First-principles data

Ni2In-type SrH<sub>2</sub>; derived from HSE06 and from r2SCAN's bands with HSE06's correction to the gap (with spin-orbit coupling); calculated band gap with SOC 2.17 eV
LuCuCd<sub>2</sub>Se<sub>4</sub> [P3m1], temperature: 300, carriers: electrons, doping: 19; r2SCAN's bands with HSE06's correction to the gap (with spin-orbit coupling); calculated band gap with SOC 1.54 eV
SmInSe<sub>2</sub> [R-3m], temperature: 300, carriers: holes, doping: 19; derived from HSE06 and from r2SCAN's bands with HSE06's correction to the gap (with spin-orbit coupling) (remark: 4f levels left out); calculated band gap with SOC 0.95 eV
ZnGa<sub>2</sub>GeN<sub>4</sub> [P-42m], temperature: 300, carriers: holes, doping: 19; r2SCAN's bands with HSE06's correction to the gap (with spin-orbit coupling); calculated band gap with SOC 2.68 eV [lab value: ZnGa2GeN4 (alloy, P63mc): band gap = 3.02 eV]
AuCl [Cmme], temperature: 300, carriers: holes, doping: 19; r2SCAN's bands with HSE06's correction to the gap (with spin-orbit coupling); calculated band gap with SOC 2.67 eV
ZnAl2As4 [P21], temperature: 300, bands: hse06, carriers: holes, doping: 19; derived from HSE06 and from r2SCAN's bands fitted to HSE06's (with spin-orbit coupling); calculated band gap with SOC 1.77 eV
half-Heusler ScPtSb; derived from HSE06 and from r2SCAN's bands with HSE06's correction to the gap (with spin-orbit coupling); calculated band gap with SOC 0.79 eV
ordered AuBr<sub>0.5</sub>Cl<sub>0.5</sub> [Cmm2], temperature: 300, carriers: holes, doping: 19; r2SCAN's bands with HSE06's correction to the gap (with spin-orbit coupling); calculated band gap with SOC 2.45 eV